## Hf3ZrC4 (space group Cmmm, no. 65)
r2SCAN results
B0: 242 GPa

## GaAl3N4 (space group Cmcm, no. 63)
HSE06 results
calculated min. direct gap: 4.72 eV
D_calc: 3.88 g cm⁻³
E_hull (compound itself excluded from the hull): 41 meV/atom
expt.: Al0.75Ga0.25N (alloy, wurtzite, P63mc): band gap 5.25 eV (film, 300 K, deep-UV photoluminescence)

## Pr3Nd2Ge3 (space group P6_3/mcm, no. 193)
r2SCAN results
atomic volume: 28.9 Å³/atom

## Ba2LaSF5 (102) (space group P4/nmm, no. 129)
r2SCAN results
surface energy: 0.44 J m-2

## TlBaSnTaO6 (space group F-43m, no. 216)
a calculation of effective masses (r²SCAN on HSE06's structure, without spin-orbit coupling) results
separation ΔE between the top valence band and the next lower band at the hole band edge: 1.58 eV

## KCuTe (space group P6_3/mmc, no. 194)
HSE06 results
magnetic moment: 0.00 Bohr magnetons per atom

## CuHg3Br7 (space group R-3, no. 148)
r²SCAN+rVV10 results
magnetic moment: 0.00 Bohr magnetons per atom

## Ca8As2S5 (space group C2/m)
r2SCAN results
atomic volume: 25.0 Å³/atom

## Ca2SnTe3 (space group P-3m1)
r2SCAN results
magnetic moment: 0.00 Bohr magnetons per atom

## B4O3N2 (space group P31m, no. 157)
HSE06 results
calculated min. direct gap: 5.18 eV

## Cs3Mg2ZnAs3 (001) (space group C2/m, no. 12)
HSE06, as a correction to r²SCAN+rVV10 results
E_vac − E_VBM (HSE06): 1.46 eV
HSE06 electron affinity: -0.01 eV

## LaGeSe3 (space group P21/c)
r²SCAN+rVV10 results
D_calc: 5.60 g cm⁻³
E_hull (compound itself excluded from the hull): 1 meV/atom
energy of cohesion: 4.61 eV atom⁻¹

## K8Ba8IrNb7S32 (space group Pm, no. 6)
r2SCAN results
atomic volume: 29.1 Å³/atom

## La2HfTe4Se (space group Pnma), start: r²SCAN
GW (G0W0@r²SCAN) results
calculated VBM–CBM gap: 1.33 eV

## Cu2MgI4 (01-13) (space group P-3m1, no. 164)
r²SCAN+rVV10 results
surface energy: 0.23 J m-2

## TlY3O6 (space group Ia-3, no. 206)
HSE06 results
formation energy from the elements: -2.91 eV atom⁻¹

## Ti2TaN3 (space group C2/m, no. 12)
r2SCAN results
D_calc: 8.92 g cm⁻³
E_hull (compound itself excluded from the hull): 92 meV/atom
energy of cohesion: 6.94 eV atom⁻¹
total DOS at the Fermi energy: 0.42 per eV per atom

## ZnZr6N3 (space group P2_1/m, no. 11)
r2SCAN results
formation energy from the elements: -1.24 eV atom⁻¹

## LiGdAg3Ir3(SO4)8 (space group C2, no. 5)
HSE06 results
calculated VBM–CBM gap: 3.61 eV

## tetradymite-type Sb2Te2Se
r²SCAN+rVV10 results
magnetic moment: 0.00 Bohr magnetons per atom

## TlBi2B5O12 (space group Pnma, no. 62)
HSE06+D3 results
calculated VBM–CBM gap: 3.48 eV

## BaCd4Al12Se9S12 (space group Cmm2, no. 35), neutral V_Cd, Cd-rich
r²SCAN+rVV10 results
E_f: 0.77 eV

## Be2GeSiP4 (space group I-4, no. 82)
the study of doping limits (r²SCAN, against HSE06's band edges) results
n-type doping limit below the CBM: -0.36 eV
lowest Fermi level attainable by p-type doping, referenced to the VBM: -0.08 eV
min(n-type doping limit below CBM, p-type doping limit above VBM): -0.36 eV

## TlIn4Al5F30 (space group P-1, no. 2)
r²SCAN+rVV10 results
magnetic moment: 0.00 Bohr magnetons per atom

## YScS3 (011) (space group Cmcm, no. 63)
r2SCAN results
surface energy: 0.62 J m-2

## Zn3InGaO6 (space group R3m)
r2SCAN results
magnetic moment: 0.00 Bohr magnetons per atom

## Ce2ZrO6 (space group P2_1/m, no. 11)
r2SCAN results
atomic volume: 12.7 Å³/atom

## RbBS2 (space group R-3c)
r2SCAN results
atomic volume: 27.6 Å³/atom
expt.: volume 26.48 Å³/atom (diffraction)

## CeYN2 (space group R-3m)
r2SCAN results
formation energy from the elements: -1.81 eV atom⁻¹

## LiCaTeI (11-20) (space group P-3m1, no. 164), atoms: as cut, against: InP
r²SCAN+rVV10 results
semi-local DFT ionization potential (IP): 4.96 eV
semilocal EA: 1.81 eV
E_CBM − E_CBM(InP) at the semi-local DFT level: 2.51 eV
hole barrier height Φh from InP (semilocal DFT): -0.42 eV
semilocal min(CBO, VBO) vs. InP: -0.42 eV

## AcCuAs2 (103) (space group I4/mmm, no. 139)
r²SCAN+rVV10 results
surface energy: 1.10 J m-2

## ZnGa5TiN7 (space group P1), (1-11) surface
r2SCAN results
surface energy: 2.07 J m-2